At the PBEsol level, ZrSnO₄ (C2) (remark: doubtful) shows a direction-averaged hole mass m_h (harmonic mean) of 3.346 m₀. According to PBE, Ca₂TiSiO₆ (Fm-3m) (+1.2% uniaxial strain along [001]) has a volume of 10.5 A^3/atom. In experiments on unstrained Ca2TiSiO6 (Fm-3m), the volume is 10.17 Å³/atom (diffraction). According to rigid-ion Morse (force field), monoclinic ZrO₂ (P2₁/c) (+2.4% uniaxial strain along [100]) has a strain energy of 5.331 meV/atom and a σ_uniaxial (tensile > 0) of 6.076 GPa. At the GFN1-xTB (tight binding) level, 2H-SiC (P63mc) (+0.75% biaxial strain in the (0001) plane) (remark: without LO-TO splitting) shows a highest Γ-point phonon frequency of 708 1/cm. Experiment gives unstrained SiC (3-layer polytype, F-43m) a highest zone-centre phonon of 795 cm⁻¹ (Raman). At the r²SCAN level, Hg₆Sn₂Se₇Te (Pm) shows a density of states N(E) averaged over approximately E_F ± 0.4 eV of 0.232 states/eV per atom. At the PBE level, fluorite-type CoSi2 (Fm-3m) (at 6 GPa) shows a volume of 12.4 A^3/atom. When CoSi2 (Fm-3m) at ambient pressure is measured, the volume is 12.87 Å³/atom (diffraction). According to PBEsol, AuBiNb₂O₆ (Pmm2) has a calculated energy gap of 0.72 eV. At the PBEsol level, Cr₂VWMn₄ (R-3m) (+2.25% biaxial strain in the (0001) plane, other dimensions held) shows a density of states N(E) averaged over approximately E_F ± 0.2 eV of 1.407 states/eV per atom, a strain energy of 21.28 meV/atom and an average in-plane stress (tensile positive) of 12.83 GPa. According to RPBE, Pt₃PdGe₄ (Pm) (-1% uniaxial strain along [010]) has a density of states N(E) averaged over approximately E_F ± 0.2 eV of 0.258 states/eV per atom. At the PBE level, Re₂N (P6₃/mmc) shows a density of states N(E) averaged over approximately E_F ± 0.2 eV of 0.377 states/eV per atom. According to r²SCAN, MnMoN₂ (P6₃/mmc) (remark: doubtful) has a spin polarization near the Fermi level of -17.71 %. At the PBE+U level, Sr2MoCrO6 (P-1) shows a formation enthalpy of -2.73 eV per atom.